Calculated properties

AuK4O8Tl3 in C2/m, No. 12
functional: r²SCAN
main component Vzz of the EFG tensor at Au: -7.75 ×10²¹ V/m²
EFG asymmetry parameter η at the Au site: 0.75
magnitude of the Au quadrupole coupling constant: 102 MHz
highest-frequency Au NQR line: 55.8 MHz

ordered Mg0.2Cd0.8Te in R3m, No. 160, hole-type charge carriers
functional: HSE06 with spin–orbit coupling
largest ratio of power factor to scattering time at 600 K with a thermopower of at least 100 μV/K in magnitude: 11 ×10¹⁰ W/(m K² s)

Ga3Ge2IrScY2 in Amm2, No. 38
functional: r²SCAN
main component Vzz of the EFG tensor at Ir: -5.08 ×10²¹ V/m²
EFG asymmetry parameter η at the Ir site: 0.84
magnitude of the Ir quadrupole coupling constant: 100 MHz
highest-frequency Ir NQR line: 55.6 MHz

2D heterostructure GaS/PbBi2Te4
functional: r2SCAN+rVV10
interface dipole: -0.033 eV

Cu2WO4 in P-1
functional: GW (G₀W₀@r2SCAN)
calculated minimum vertical gap between the valence and conduction bands: 2.19 eV
quasiparticle weight at the valence band maximum: 0.64
quasiparticle weight at the conduction band minimum: 0.74
calculated Eg (with SOC): 2.13 eV
calculated minimum vertical band gap in the presence of SOC: 2.13 eV
measured: Cu2WO4 (P1): band gap 1.97 eV (powder, diffuse reflectance)

IrMg2Si in P6_3/mmc, No. 194
functional: r²SCAN
main component Vzz of the EFG tensor at Ir: -4.20 ×10²¹ V/m²
EFG asymmetry parameter η at the Ir site: 0.00

O2ScSeY in P2_1/m, No. 11, F dopant on an O site, 2e site, x = 0.97, y = 0.25, z = 0.1, in the growth limit that most favours the defect
functional: r2SCAN with HSE06 band edges
remark: further charges may be stable
formation energy for EF in the middle of the band gap: -0.37 eV

CuNi3 in I4/mmm, No. 139
functional: r2SCAN with spin–orbit coupling
MAE/V: -0.54 MJ/m³
magnetic anisotropy ΔE: -0.048 meV per magnetic atom